DFT results

crystal  space group  system  experiment  theory  remark  calculated band gap [eV]
MnNaSb  #129  -  -  PBEsol  -  0.30
rhombohedral potassium niobate  #160  -  -  B3LYP  -  4.12
Sn4S5Se3  Cm  -1.5% biaxial strain in the (100) plane  unstrained SnS1.25Se0.75 (alloy, P-3m1): optical gap 1.71 eV (300 K, piezoreflectance)  LDA  -  0.20
Ag2AsO4Tl  #121  -  -  HSE06@PBE  -  3.08
As3Ga3In2P2  #44  -  -  PBEsol  -  0.27
CuTe2Y  #156  biaxially strained by +1.2% in the (10-10) plane  unstrained CuTe2Y (low-temperature trigonal, P-3m1): band gap 0.6 eV (ceramic)  PBE0  -  1.76
CNTi2  #166  biaxially strained by +2% in the (0001) plane  -  PBE  -  0.00
ordered Ga0.25Al0.75N  #156  -1.6% strain applied along the [0001] axis  Ga0.25Al0.75N (alloy, wurtzite, P63mc): band gap 5.25 eV (film, 300 K, deep-UV photoluminescence)  PBEsol  -  3.43
Li2NbO6Ta  #146  +3.6% strain applied along the [0001] axis  -  HSE06@PBE  -  5.40
Ir3O8Rh  #65  biaxially strained by +2% in the (001) plane  -  vdW-DF  -  0.00
Bi2GeTe4  #160  keeping the GeIn2Te4 lattice  unstrained Bi2GeTe4 (R-3m): band gap 0.2 eV (0 K)  r²SCAN+rVV10  doubtful: the gap is so narrow that the bands may be crossed or inverted  0.14
HfGeTi2O8  Pmm2  -  -  optB88-vdW  -  2.24